Relaxed structures from a DFT study of interstitial Mn in In2O3 (Ia-3)

They can include metastable forms and reference structures, such as a clean host or a free molecule. Learned potentials proposed many of the starting structures, and made any amorphous part.

A periodic cell (In32MnO48, charge +3, atomic moments summing to 3.9 μB), relaxed in r2SCAN with forces of up to 0.24 eV/Å left:
81
Lattice="0 0 -10.1568 0 10.1568 0 10.1568 0 0" pbc="T T T"
In 5.08 10.115 -10.155
O 6.501 3.731 -9.177
O 1.426 6.412 -9.181
O 8.652 8.757 -9.163
O 3.218 1.3 -9.129
Mn 1.258 1.196 -8.978
O 9.49 1.294 -8.865
O 6.427 1.004 -8.757
O 0.991 3.541 -8.827
O 6.045 6.494 -8.818
O 4.118 8.734 -8.792
O 1.308 9.253 -8.803
O 3.764 4.083 -8.749
O 8.825 6.01 -8.743
In 5.086 2.568 -7.91
In 10.135 7.578 -7.945
In 2.22 5.073 -7.609
In 7.257 5.097 -7.613
In 7.959 10.137 -7.611
In 2.986 9.96 -7.445
In 5.123 7.579 -7.255
In 10.04 2.705 -7.158
O 1.328 1.011 -6.741
O 3.752 6.027 -6.517
O 6.428 9.197 -6.514
O 4.118 1.382 -6.443
O 6.048 3.657 -6.404
O 8.767 4.189 -6.444
O 0.979 6.492 -6.428
O 9.206 8.753 -6.434
O 8.719 1.376 -6.1
O 1.413 3.744 -6.036
O 6.519 6.422 -6.042
O 3.738 8.741 -5.958
In 10.141 0.017 -5.102
In 2.562 2.218 -5.102
In 0.002 5.107 -5.052
In 5.096 5.095 -5.067
In 2.545 7.233 -5.074
In 7.623 7.964 -5.083
In 5.121 10.154 -5.061
In 7.596 2.906 -5.046
O 1.42 8.834 -4.19
O 6.508 1.346 -4.109
O 3.656 3.744 -4.132
O 8.72 6.424 -4.118
O 3.734 0.973 -3.684
O 0.991 1.415 -3.736
O 9.194 3.653 -3.741
O 1.345 6.054 -3.66
O 4.118 6.509 -3.741
O 6.049 8.714 -3.742
O 8.819 9.216 -3.652
O 6.421 4.114 -3.644
In 10.145 7.596 -2.963
In 5.08 2.546 -2.923
In 2.903 5.113 -2.584
In 7.963 5.088 -2.55
In 2.223 10.118 -2.601
In 7.205 10.138 -2.573
In 10.133 2.549 -2.213
In 5.08 7.611 -2.203
O 8.727 0.993 -1.467
O 1.349 4.107 -1.469
O 4.177 3.711 -1.396
O 6.421 6.042 -1.443
O 1.005 8.681 -1.432
O 3.724 9.206 -1.404
O 5.958 1.409 -1.33
O 9.201 6.525 -1.349
O 8.745 3.731 -0.961
O 3.655 6.419 -0.967
O 6.513 8.808 -0.963
O 1.3 1.32 -0.803
In 9.841 9.814 -0.324
In 7.546 2.233 -0.077
In 2.648 3.072 -0.141
In 0.004 5.085 -0.02
In 5.109 5.104 -0.008
In 7.587 7.206 -0.015
In 2.549 7.944 -0.01

A periodic cell (In32MnO48, charge +1), relaxed in r2SCAN with forces of up to 0.16 eV/Å left:
81
Lattice="0 0 -10.1568 0 10.1568 0 10.1568 0 0" pbc="T T T"
In 10.14 0.015 -10.141
In 0.018 5.091 -10.141
O 3.637 1.357 -9.196
O 6.481 3.745 -9.217
O 1.448 6.415 -9.177
O 8.641 8.779 -9.065
O 9.176 1.447 -8.818
O 0.966 3.666 -8.808
O 6.168 6.582 -8.777
O 4.07 8.742 -8.846
O 1.331 9.214 -8.751
O 6.387 1.008 -8.741
O 3.751 4.145 -8.742
O 8.778 6.164 -8.651
In 5.041 2.553 -7.968
In 0.147 7.64 -7.921
In 2.875 0.023 -7.634
In 7.921 0.15 -7.59
In 7.314 4.927 -7.643
In 2.203 5.052 -7.6
Mn 7.617 7.617 -7.617
In 0.036 2.524 -7.266
In 4.93 7.593 -7.312
O 6.457 9.069 -6.583
O 1.327 0.932 -6.492
O 8.848 4.069 -6.493
O 3.747 6.018 -6.483
O 9.066 8.651 -6.456
O 4.112 1.41 -6.426
O 6.058 3.629 -6.416
O 1.008 6.491 -6.387
O 6.592 6.454 -6.168
O 3.63 8.818 -6.057
O 8.754 1.332 -6.017
O 1.441 3.719 -6.038
In 2.536 2.176 -5.062
In 7.635 2.875 -5.052
In 0.016 5.061 -5.061
In 5.095 5.061 -5.093
In 5.06 10.141 -5.092
In 10.143 10.141 -5.06
In 2.554 7.266 -5.042
In 7.594 7.923 -4.928
O 6.492 1.326 -4.145
O 3.661 3.729 -4.123
O 8.741 6.387 -4.071
O 1.41 8.807 -4.112
O 4.146 6.491 -3.752
O 3.73 0.955 -3.66
O 0.956 1.417 -3.729
O 9.197 3.639 -3.719
O 6.427 4.111 -3.668
O 6.018 8.751 -3.746
O 1.359 6.037 -3.639
O 8.82 9.178 -3.627
In 5.063 2.535 -2.901
In 0.026 7.598 -2.875
In 7.266 0.035 -2.552
In 2.176 0.014 -2.535
In 7.968 5.041 -2.525
In 2.902 5.062 -2.542
In 0.014 2.541 -2.176
In 5.051 7.634 -2.203
O 8.807 0.965 -1.409
O 6.037 1.437 -1.358
O 1.347 4.121 -1.417
O 6.415 6.055 -1.45
O 3.718 9.195 -1.439
O 4.122 3.659 -1.348
O 9.216 6.482 -1.331
O 0.931 8.742 -1.326
O 1.416 1.347 -0.954
O 3.668 6.425 -0.965
O 6.493 8.846 -1.006
O 8.742 3.751 -0.932
In 7.641 7.309 -0.149
In 5.061 0.015 -0.016
In 7.599 2.202 -0.025
In 2.542 2.9 -0.015
In 5.091 5.092 -0.018
In 2.524 7.967 -0.035

A periodic cell (In32MnO48, charge +1, atomic moments summing to 4 μB), relaxed in r2SCAN with forces of up to 0.15 eV/Å left:
81
Lattice="0 0 -10.1568 0 10.1568 0 10.1568 0 0" pbc="T T T"
In 2.555 7.955 -10.154
In 5.072 0.002 -10.146
O 3.517 1.338 -9.163
O 6.502 3.743 -9.185
O 1.428 6.42 -9.17
O 8.672 8.759 -9.157
Mn 1.233 1.219 -8.944
O 9.274 1.372 -8.846
O 0.999 3.526 -8.826
O 3.754 4.126 -8.757
O 6.057 6.508 -8.814
O 4.117 8.717 -8.788
O 1.318 9.274 -8.788
O 6.418 0.993 -8.735
O 8.832 6.012 -8.733
In 5.07 2.553 -7.948
In 10.146 7.599 -7.944
In 7.956 0.008 -7.608
In 2.214 5.071 -7.609
In 7.255 5.09 -7.617
In 3.013 10.018 -7.471
In 5.12 7.59 -7.253
In 10.024 2.681 -7.153
O 1.34 0.995 -6.632
O 3.747 6.037 -6.508
O 6.429 9.198 -6.502
O 4.127 1.404 -6.409
O 6.038 3.654 -6.416
O 8.765 4.192 -6.439
O 0.978 6.502 -6.419
O 9.204 8.757 -6.427
O 8.717 1.371 -6.046
O 1.406 3.752 -6.038
O 6.518 6.421 -6.038
O 3.729 8.761 -5.965
In 0.001 0.015 -5.086
In 5.117 0.003 -5.051
In 2.553 2.214 -5.091
In 5.09 5.089 -5.074
In 2.546 7.252 -5.07
In 7.628 7.969 -5.081
In 7.593 2.909 -5.046
In 0.004 5.11 -5.05
O 6.509 1.349 -4.106
O 3.655 3.746 -4.126
O 8.722 6.427 -4.108
O 1.431 8.832 -4.15
O 3.745 0.978 -3.66
O 0.993 1.427 -3.742
O 9.199 3.661 -3.735
O 1.349 6.055 -3.655
O 4.126 6.516 -3.74
O 6.056 8.721 -3.735
O 6.424 4.124 -3.647
O 8.823 9.207 -3.644
In 5.092 2.546 -2.909
In 10.153 7.6 -2.939
In 2.911 5.119 -2.573
In 2.219 10.148 -2.563
In 7.223 10.152 -2.561
In 7.971 5.082 -2.537
In 0.009 2.555 -2.208
In 5.082 7.627 -2.193
O 8.759 1.006 -1.491
O 4.196 3.727 -1.4
O 1.372 4.12 -1.448
O 6.428 6.056 -1.442
O 1.004 8.673 -1.401
O 3.735 9.203 -1.404
O 6.011 1.429 -1.329
O 9.209 6.518 -1.34
O 8.758 3.735 -0.96
O 3.661 6.428 -0.964
O 6.517 8.823 -0.953
O 1.374 1.32 -0.891
In 9.86 9.863 -0.3
In 2.684 3.018 -0.142
In 7.599 2.219 -0.016
In 0.016 5.075 -0.005
In 5.113 5.115 -0.004
In 7.601 7.223 -0.011

A periodic cell (In32MnO48, charge +5, atomic moments summing to 1.9 μB), relaxed in r2SCAN with forces of up to 0.21 eV/Å left:
81
Lattice="0 0 -10.1568 0 10.1568 0 10.1568 0 0" pbc="T T T"
O 3.665 1.329 -9.206
O 6.472 3.747 -9.201
O 1.425 6.462 -9.193
O 8.817 8.881 -9.006
O 0.936 3.701 -8.863
O 4.083 8.693 -8.853
O 6.431 1.057 -8.848
O 3.695 4.1 -8.767
O 8.751 5.976 -8.79
O 6.015 6.502 -8.82
O 9.592 1.199 -8.72
O 1.267 9.29 -8.569
In 5.023 2.602 -7.977
In 10.09 7.326 -7.966
Mn 0.095 0.011 -7.599
In 2.23 5.072 -7.628
In 7.194 5.071 -7.626
In 3.12 10.144 -7.63
In 7.602 10.133 -7.639
In 10.082 2.833 -7.299
In 5.022 7.535 -7.276
O 1.289 0.862 -6.664
O 8.743 4.157 -6.454
O 3.695 6.038 -6.486
O 9.597 8.937 -6.528
O 4.083 1.441 -6.405
O 6.014 3.634 -6.431
O 0.93 6.439 -6.395
O 6.434 9.079 -6.405
O 8.855 1.229 -6.27
O 1.421 3.678 -6.064
O 6.469 6.389 -6.05
O 3.665 8.808 -6.049
In 7.566 2.907 -5.084
In 5.05 5.077 -5.07
In 2.524 7.282 -5.058
In 2.597 2.257 -5.042
In 0.013 5.038 -5.007
In 5.038 10.141 -5.025
In 7.439 7.828 -4.898
In 10.044 0.1 -4.76
O 6.549 1.31 -4.187
O 3.651 3.768 -4.111
O 8.727 6.394 -4.11
O 1.376 8.851 -4.088
O 1.018 1.493 -3.762
O 9.161 3.596 -3.758
O 3.742 0.991 -3.661
O 6.405 4.106 -3.664
O 1.343 6.04 -3.655
O 4.096 6.513 -3.748
O 5.968 8.739 -3.679
O 8.725 9.119 -3.645
In 5.064 2.574 -2.917
In 0.011 7.553 -2.897
In 2.888 5.07 -2.548
In 7.927 5.068 -2.546
In 2.261 10.148 -2.547
In 7.185 10.146 -2.545
In 0.011 2.582 -2.193
In 5.064 7.564 -2.179
O 8.731 1.01 -1.44
O 5.971 1.401 -1.418
O 1.343 4.099 -1.441
O 6.407 6.032 -1.43
O 3.741 9.148 -1.438
O 4.098 3.627 -1.35
O 9.161 6.538 -1.337
O 1.017 8.646 -1.33
O 1.378 1.287 -1.003
O 8.729 3.742 -0.985
O 3.654 6.369 -0.986
O 6.537 8.824 -0.913
In 10.054 10.033 -0.308
In 7.442 2.307 -0.196
In 0.013 5.102 -0.087
In 2.598 7.88 -0.058
In 5.036 10.154 -0.075
In 2.529 2.857 -0.042
In 5.053 5.061 -0.026
In 7.569 7.234 -0.007

A periodic cell (In32MnO48, charge +5, atomic moments summing to 3.8 μB), relaxed in r2SCAN with forces of up to 0.24 eV/Å left:
81
Lattice="0 0 -10.1568 0 10.1568 0 10.1568 0 0" pbc="T T T"
In 5.114 5.125 -10.146
In 5.073 10.131 -10.138
O 6.488 3.738 -9.164
O 1.417 6.432 -9.158
O 3.301 1.322 -9.122
O 8.694 8.727 -9.148
Mn 1.22 1.228 -8.937
O 1.319 9.478 -8.887
O 9.477 1.274 -8.844
O 1.047 3.26 -8.84
O 8.846 5.957 -8.75
O 6.07 6.508 -8.805
O 4.088 8.723 -8.79
O 6.44 1.005 -8.745
O 3.751 4.117 -8.746
In 5.08 2.575 -7.907
In 10.095 7.537 -7.916
In 2.262 5.085 -7.584
In 7.255 5.09 -7.608
In 7.965 10.135 -7.608
In 3.036 10.011 -7.451
In 5.129 7.599 -7.254
In 10.011 2.715 -7.123
O 1.322 1.044 -6.882
O 3.775 6.052 -6.493
O 6.434 9.203 -6.499
O 4.112 1.417 -6.409
O 6.05 3.665 -6.392
O 8.767 4.208 -6.421
O 1 6.49 -6.424
O 9.215 8.754 -6.426
O 8.727 1.372 -6.074
O 1.418 3.755 -6.051
O 6.53 6.43 -6.037
O 3.741 8.768 -5.956
In 10.127 0.023 -5.087
In 2.577 2.259 -5.081
In 5.111 5.107 -5.055
In 2.556 7.258 -5.071
In 7.625 7.969 -5.073
In 5.123 0.016 -5.05
In 7.598 2.907 -5.035
In 0.016 5.114 -5.038
O 1.413 8.845 -4.203
O 6.509 1.355 -4.094
O 3.667 3.774 -4.112
O 8.725 6.428 -4.111
O 3.738 1 -3.672
O 1.005 1.419 -3.727
O 9.203 3.663 -3.729
O 1.357 6.069 -3.654
O 4.126 6.528 -3.732
O 6.051 8.726 -3.733
O 6.432 4.124 -3.635
O 8.812 9.213 -3.64
In 10.152 7.605 -2.959
In 5.093 2.556 -2.907
In 2.907 5.129 -2.563
In 2.246 10.095 -2.625
In 7.205 10.153 -2.558
In 7.968 5.089 -2.538
In 10.137 2.553 -2.197
In 5.089 7.626 -2.193
O 8.731 1.012 -1.468
O 4.209 3.742 -1.397
O 1.374 4.086 -1.434
O 6.429 6.053 -1.437
O 9.212 6.523 -1.35
O 1.014 8.692 -1.433
O 3.736 9.215 -1.408
O 5.96 1.414 -1.318
O 3.663 6.434 -0.96
O 8.756 3.736 -0.947
O 6.521 8.814 -0.949
O 1.278 1.317 -0.683
In 9.819 9.816 -0.343
In 2.719 3.033 -0.152
In 7.539 2.246 -0.067
In 0.024 5.078 -0.04
In 7.603 7.204 -0.009
In 2.553 7.965 -0.025

A periodic cell (In32MnO48, charge +2, atomic moments summing to 4.8 μB), relaxed in r2SCAN with forces of up to 0.18 eV/Å left:
81
Lattice="0 0 -10.1568 0 10.1568 0 10.1568 0 0" pbc="T T T"
In 5.064 10.15 -10.154
O 3.499 1.336 -9.17
O 6.495 3.733 -9.192
O 1.417 6.414 -9.179
O 8.668 8.751 -9.171
Mn 1.262 1.214 -8.954
O 9.271 1.36 -8.854
O 0.991 3.524 -8.832
O 3.746 4.121 -8.764
O 6.048 6.5 -8.82
O 4.106 8.713 -8.792
O 1.313 9.268 -8.795
O 6.408 0.984 -8.744
O 8.823 6.004 -8.741
In 5.064 2.549 -7.955
In 10.136 7.589 -7.952
In 7.949 -0.001 -7.618
In 2.206 5.065 -7.615
In 7.248 5.082 -7.623
In 3.01 10.008 -7.472
In 5.113 7.581 -7.258
In 10.023 2.663 -7.164
O 1.339 0.984 -6.637
O 8.762 4.175 -6.453
O 3.739 6.029 -6.515
O 6.424 9.191 -6.51
O 4.123 1.396 -6.419
O 6.031 3.647 -6.423
O 0.971 6.494 -6.429
O 9.196 8.75 -6.437
O 8.713 1.362 -6.056
O 1.399 3.74 -6.048
O 6.512 6.413 -6.046
O 3.723 8.752 -5.97
In 10.15 0.006 -5.094
In 2.547 2.205 -5.098
In 7.586 2.901 -5.055
In 5.084 5.081 -5.08
In 10.152 5.099 -5.061
In 2.539 7.243 -5.077
In 7.618 7.96 -5.087
In 5.11 10.153 -5.057
O 1.422 8.823 -4.157
O 6.503 1.342 -4.113
O 3.647 3.738 -4.134
O 8.718 6.419 -4.119
O 3.736 0.971 -3.667
O 0.983 1.419 -3.749
O 9.191 3.653 -3.742
O 6.418 4.116 -3.655
O 1.341 6.046 -3.665
O 4.118 6.509 -3.746
O 6.047 8.715 -3.74
O 8.814 9.199 -3.653
In 5.086 2.541 -2.918
In 10.145 7.593 -2.947
In 2.904 5.113 -2.582
In 2.208 10.14 -2.572
In 7.213 10.143 -2.568
In 7.962 5.076 -2.546
In 10.155 2.546 -2.215
In 5.074 7.619 -2.199
O 8.751 0.991 -1.493
O 1.363 4.114 -1.457
O 4.186 3.72 -1.407
O 6.42 6.048 -1.448
O 0.985 8.676 -1.406
O 3.721 9.197 -1.408
O 6 1.421 -1.337
O 9.199 6.51 -1.349
O 8.751 3.725 -0.968
O 3.652 6.423 -0.97
O 6.507 8.815 -0.959
O 1.368 1.318 -0.898
In 9.859 9.87 -0.292
In 2.673 3.026 -0.149
In 7.59 2.21 -0.024
In 0.004 5.069 -0.013
In 5.106 5.108 -0.01
In 7.592 7.214 -0.018
In 2.543 7.949 -0.006

A periodic cell (In32MnO48, charge +4, atomic moments summing to 2.9 μB), relaxed in r2SCAN with forces of up to 0.12 eV/Å left:
81
Lattice="0 0 -10.1568 0 10.1568 0 10.1568 0 0" pbc="T T T"
O 6.482 3.733 -9.177
O 1.409 6.439 -9.164
O 8.69 8.717 -9.159
O 3.235 1.327 -9.118
Mn 1.228 1.218 -8.943
O 1.316 9.487 -8.905
O 6.423 0.997 -8.755
O 9.469 1.267 -8.846
O 1.025 3.306 -8.838
O 6.058 6.504 -8.816
O 4.086 8.729 -8.801
O 3.748 4.111 -8.748
O 8.831 5.952 -8.748
In 5.08 2.578 -7.911
In 10.08 7.519 -7.92
In 2.244 5.071 -7.589
In 7.242 5.084 -7.609
In 7.966 10.133 -7.618
In 3.038 10.012 -7.457
In 5.124 7.585 -7.26
In 10.012 2.699 -7.129
O 1.322 1.029 -6.883
O 3.762 6.039 -6.508
O 6.431 9.198 -6.519
O 4.118 1.413 -6.421
O 6.044 3.657 -6.397
O 8.763 4.191 -6.432
O 0.982 6.474 -6.429
O 9.209 8.743 -6.436
O 8.724 1.362 -6.073
O 1.412 3.74 -6.046
O 6.52 6.423 -6.047
O 3.733 8.76 -5.969
In 5.129 0.003 -5.061
In 10.122 0.007 -5.09
In 2.575 2.246 -5.087
In 5.104 5.103 -5.058
In 2.552 7.238 -5.081
In 7.615 7.958 -5.075
In 7.588 2.903 -5.037
In 0.004 5.101 -5.037
O 1.415 8.831 -4.212
O 6.505 1.347 -4.103
O 3.658 3.761 -4.12
O 8.72 6.418 -4.118
O 3.736 0.981 -3.688
O 1 1.407 -3.728
O 9.199 3.645 -3.735
O 1.348 6.058 -3.659
O 4.116 6.519 -3.74
O 6.046 8.717 -3.745
O 6.424 4.115 -3.641
O 8.816 9.206 -3.645
In 10.14 7.589 -2.964
In 5.084 2.551 -2.92
In 2.904 5.123 -2.578
In 2.244 10.081 -2.644
In 7.2 10.138 -2.576
In 7.961 5.088 -2.55
In 10.13 2.545 -2.2
In 5.092 7.609 -2.206
O 8.717 1.003 -1.478
O 4.192 3.727 -1.398
O 1.362 4.088 -1.442
O 6.421 6.043 -1.443
O 1.006 8.692 -1.446
O 3.731 9.207 -1.419
O 5.954 1.41 -1.329
O 9.211 6.517 -1.347
O 8.743 3.728 -0.957
O 3.648 6.426 -0.964
O 6.524 8.81 -0.958
O 1.256 1.323 -0.681
In 9.809 9.812 -0.353
In 7.528 2.239 -0.076
In 2.695 3.045 -0.148
In 0.008 5.07 -0.037
In 5.107 5.122 -0.002
In 7.593 7.195 -0.024
In 2.547 7.962 -0.035
In 5.084 10.111 -0.002

A periodic cell (In32MnO48, charge +4, net moment 3 μB), relaxed in HSE06 with forces of up to 0.11 eV/Å left:
81
Lattice="0 0 -10.1568 0 10.1568 0 10.1568 0 0" pbc="T T T"
O 6.472 3.732 -9.179
O 1.399 6.444 -9.161
O 8.698 8.712 -9.166
O 3.216 1.341 -9.118
Mn 1.227 1.223 -8.941
O 1.332 9.505 -8.919
O 6.429 1.001 -8.763
O 9.488 1.252 -8.827
O 1.028 3.279 -8.825
O 8.825 5.955 -8.752
O 6.061 6.501 -8.814
O 4.099 8.744 -8.806
O 3.744 4.121 -8.747
In 5.085 2.587 -7.914
In 10.072 7.506 -7.92
In 2.241 5.075 -7.581
In 7.245 5.081 -7.609
In 7.975 10.132 -7.617
In 3.055 10.03 -7.473
In 5.125 7.587 -7.26
In 10.028 2.686 -7.111
O 1.336 1.034 -6.908
O 3.756 6.045 -6.502
O 6.44 9.195 -6.518
O 4.127 1.415 -6.425
O 6.05 3.664 -6.403
O 8.768 4.179 -6.433
O 0.981 6.464 -6.431
O 9.207 8.742 -6.442
O 8.739 1.358 -6.062
O 6.514 6.424 -6.052
O 1.414 3.737 -6.036
O 3.731 8.766 -5.985
In 5.132 0.001 -5.065
In 2.584 2.244 -5.082
In 5.102 5.101 -5.06
In 2.552 7.241 -5.086
In 7.613 7.954 -5.078
In 10.115 10.149 -5.078
In 7.589 2.904 -5.036
In 0.003 5.098 -5.032
O 1.412 8.824 -4.209
O 6.501 1.349 -4.102
O 3.664 3.755 -4.114
O 8.724 6.417 -4.114
O 3.734 0.98 -3.697
O 1.004 1.396 -3.723
O 9.197 3.646 -3.725
O 1.351 6.06 -3.663
O 4.112 6.514 -3.74
O 6.049 8.723 -3.746
O 8.815 9.192 -3.654
O 6.424 4.11 -3.646
In 10.139 7.58 -2.958
In 5.081 2.55 -2.917
In 2.244 10.072 -2.657
In 2.905 5.124 -2.576
In 7.957 5.084 -2.55
In 7.207 10.137 -2.584
In 10.131 2.545 -2.191
In 5.089 7.608 -2.211
O 8.713 0.996 -1.466
O 0.999 8.7 -1.451
O 4.179 3.727 -1.393
O 1.358 4.099 -1.428
O 6.419 6.046 -1.439
O 3.725 9.205 -1.42
O 5.958 1.408 -1.335
O 9.198 6.506 -1.349
O 8.743 3.719 -0.957
O 3.649 6.436 -0.967
O 6.516 8.808 -0.973
O 1.241 1.339 -0.663
In 9.823 9.824 -0.339
In 7.514 2.239 -0.084
In 2.682 3.061 -0.132
In 5.102 5.127 -0.004
In 10.151 5.081 -0.044
In 7.586 7.2 -0.025
In 2.548 7.973 -0.034
In 5.098 10.103 -0.017

A periodic cell (In32MnO48, charge +3, net moment 4 μB), relaxed in HSE06 with forces of up to 0.11 eV/Å left:
81
Lattice="0 0 -10.1568 0 10.1568 0 10.1568 0 0" pbc="T T T"
O 6.498 3.734 -9.178
O 1.425 6.41 -9.183
O 8.656 8.757 -9.176
O 3.191 1.316 -9.126
Mn 1.259 1.19 -8.971
O 6.426 1.007 -8.767
O 9.511 1.281 -8.847
O 0.987 3.554 -8.808
O 6.052 6.49 -8.816
O 4.137 8.749 -8.796
O 1.329 9.24 -8.805
O 3.765 4.092 -8.748
O 8.824 6.024 -8.739
In 10.151 7.586 -7.954
In 5.093 2.579 -7.913
In 2.211 5.072 -7.607
In 7.265 5.097 -7.613
In 7.97 10.143 -7.615
In 3.013 9.983 -7.463
In 5.125 7.579 -7.258
In 10.056 2.693 -7.143
O 1.348 1.007 -6.752
O 3.747 6.032 -6.514
O 6.437 9.195 -6.514
O 4.134 1.39 -6.443
O 6.057 3.665 -6.408
O 8.774 4.177 -6.443
O 0.978 6.486 -6.43
O 9.203 8.754 -6.446
O 8.732 1.375 -6.09
O 1.411 3.739 -6.024
O 6.512 6.423 -6.047
O 3.735 8.747 -5.974
In 10.148 0.002 -5.104
In 2.564 2.213 -5.1
In 5.091 5.089 -5.072
In 2.542 7.236 -5.082
In 7.625 7.962 -5.089
In 5.124 10.154 -5.065
In 7.596 2.903 -5.045
In 0.002 5.105 -5.048
O 1.421 8.826 -4.181
O 6.499 1.348 -4.107
O 3.659 3.738 -4.125
O 8.725 6.422 -4.115
O 3.729 0.971 -3.691
O 0.99 1.404 -3.732
O 9.192 3.651 -3.731
O 1.347 6.059 -3.666
O 4.111 6.501 -3.743
O 6.048 8.717 -3.746
O 8.818 9.202 -3.667
O 6.421 4.108 -3.649
In 10.143 7.59 -2.956
In 5.072 2.545 -2.921
In 2.9 5.114 -2.581
In 2.216 10.116 -2.604
In 7.21 10.135 -2.587
In 7.962 5.082 -2.549
In 10.14 2.546 -2.198
In 5.077 7.607 -2.208
O 8.709 0.988 -1.462
O 1.352 4.114 -1.452
O 4.163 3.712 -1.389
O 6.421 6.042 -1.438
O 0.985 8.697 -1.434
O 3.714 9.201 -1.406
O 5.959 1.406 -1.338
O 9.194 6.508 -1.349
O 8.743 3.719 -0.963
O 3.657 6.43 -0.969
O 6.505 8.803 -0.983
O 1.278 1.336 -0.783
In 9.832 9.829 -0.322
In 7.529 2.233 -0.084
In 2.637 3.086 -0.119
In 5.106 5.11 -0.007
In 10.149 5.081 -0.007
In 7.586 7.208 -0.018
In 2.544 7.955 -0.005
In 5.091 10.105 -0.016

A periodic cell (In32MnO48, charge +2, net moment 5 μB), relaxed in HSE06 with forces of up to 0.13 eV/Å left:
81
Lattice="0 0 -10.1568 0 10.1568 0 10.1568 0 0" pbc="T T T"
O 3.507 1.346 -9.174
O 6.492 3.732 -9.19
O 1.414 6.412 -9.18
O 8.673 8.75 -9.177
Mn 1.261 1.22 -8.948
O 9.267 1.359 -8.846
O 0.988 3.528 -8.822
O 3.745 4.122 -8.769
O 6.054 6.496 -8.82
O 4.111 8.72 -8.79
O 1.32 9.262 -8.797
O 6.408 0.983 -8.747
O 8.82 6.013 -8.742
In 5.062 2.546 -7.958
In 10.143 7.592 -7.956
In 7.954 0.003 -7.619
In 2.203 5.064 -7.616
In 7.25 5.08 -7.624
In 3.015 10.015 -7.482
In 5.114 7.579 -7.261
In 10.028 2.661 -7.157
O 1.348 0.982 -6.632
O 8.763 4.17 -6.45
O 3.735 6.032 -6.513
O 6.428 9.187 -6.507
O 4.123 1.391 -6.419
O 6.034 3.648 -6.428
O 0.972 6.491 -6.431
O 9.193 8.751 -6.443
O 8.72 1.366 -6.053
O 6.508 6.415 -6.05
O 1.395 3.739 -6.045
O 3.723 8.755 -5.979
In 10.154 0 -5.097
In 2.546 2.203 -5.098
In 7.585 2.899 -5.054
In 5.08 5.078 -5.084
In 10.153 5.1 -5.058
In 2.537 7.245 -5.079
In 7.621 7.96 -5.087
In 5.112 10.153 -5.056
O 6.499 1.343 -4.108
O 3.65 3.735 -4.13
O 8.722 6.419 -4.116
O 1.423 8.82 -4.148
O 0.982 1.414 -3.751
O 3.733 0.971 -3.67
O 9.188 3.654 -3.737
O 6.417 4.111 -3.658
O 1.342 6.053 -3.667
O 4.114 6.505 -3.746
O 6.049 8.719 -3.741
O 8.814 9.195 -3.662
In 5.082 2.537 -2.915
In 10.141 7.591 -2.944
In 2.902 5.113 -2.584
In 2.205 10.145 -2.568
In 7.218 10.14 -2.57
In 7.962 5.075 -2.546
In 0.003 2.545 -2.21
In 5.074 7.62 -2.2
O 8.75 0.986 -1.487
O 4.178 3.721 -1.405
O 1.367 4.117 -1.448
O 6.421 6.048 -1.444
O 0.979 8.68 -1.408
O 3.717 9.192 -1.408
O 6.01 1.421 -1.34
O 9.194 6.5 -1.349
O 8.751 3.719 -0.972
O 3.653 6.428 -0.973
O 6.498 8.816 -0.965
O 1.364 1.325 -0.904
In 9.861 9.871 -0.291
In 2.667 3.027 -0.143
In 7.593 2.206 -0.019
In -0.001 5.065 -0.009
In 5.106 5.109 -0.01
In 7.591 7.218 -0.022
In 2.541 7.955 -0.001
In 5.061 10.155 -0.003

A periodic cell (In32MnO48, charge +1, net moment 4 μB), relaxed in HSE06:
81
Lattice="0 0 -10.1568 0 10.1568 0 10.1568 0 0" pbc="T T T"
In 5.071 0.006 -10.154
In 2.552 7.96 -10.149
O 3.525 1.349 -9.168
O 6.5 3.742 -9.185
O 1.423 6.419 -9.171
O 8.678 8.758 -9.167
Mn 1.238 1.224 -8.94
O 9.269 1.37 -8.836
O 0.995 3.532 -8.814
O 3.753 4.13 -8.761
O 6.062 6.503 -8.812
O 4.122 8.725 -8.785
O 1.329 9.267 -8.789
O 6.418 0.992 -8.739
O 8.828 6.02 -8.734
In 5.071 2.554 -7.952
In 10.152 7.6 -7.947
In 7.961 0.013 -7.61
In 2.211 5.071 -7.609
In 7.257 5.088 -7.618
In 3.023 10.025 -7.478
In 5.12 7.588 -7.254
In 10.03 2.677 -7.143
O 1.351 0.992 -6.628
O 3.743 6.04 -6.505
O 6.435 9.196 -6.499
O 4.131 1.4 -6.411
O 6.041 3.657 -6.42
O 8.767 4.182 -6.438
O 0.979 6.499 -6.421
O 9.198 8.757 -6.434
O 8.726 1.375 -6.041
O 1.403 3.751 -6.034
O 6.513 6.423 -6.043
O 3.729 8.764 -5.975
In 0.006 0.007 -5.09
In 2.554 2.21 -5.091
In 5.087 5.085 -5.077
In 2.545 7.255 -5.073
In 7.628 7.968 -5.081
In 5.117 0.003 -5.05
In 7.59 2.908 -5.044
In 0.004 5.11 -5.048
O 6.504 1.35 -4.101
O 3.658 3.742 -4.122
O 8.727 6.427 -4.107
O 1.43 8.828 -4.142
O 3.743 0.978 -3.662
O 0.991 1.423 -3.744
O 9.197 3.663 -3.729
O 6.424 4.119 -3.651
O 1.351 6.061 -3.66
O 4.12 6.511 -3.739
O 6.057 8.726 -3.734
O 8.822 9.201 -3.653
In 5.089 2.544 -2.907
In 10.15 7.598 -2.937
In 2.909 5.12 -2.574
In 7.225 10.149 -2.564
In 2.215 10.152 -2.561
In 7.969 5.082 -2.536
In 0.013 2.553 -2.202
In 5.082 7.627 -2.194
O 8.758 0.995 -1.484
O 4.186 3.728 -1.397
O 1.376 4.124 -1.439
O 6.428 6.056 -1.437
O 0.994 8.68 -1.403
O 3.728 9.197 -1.404
O 6.019 1.429 -1.334
O 9.202 6.508 -1.341
O 8.758 3.728 -0.966
O 3.664 6.434 -0.966
O 6.508 8.822 -0.96
O 1.373 1.33 -0.898
In 9.862 9.864 -0.298
In 2.68 3.027 -0.135
In 7.601 2.215 -0.011
In 0.008 5.072 0
In 5.113 5.116 -0.003
In 7.598 7.225 -0.014
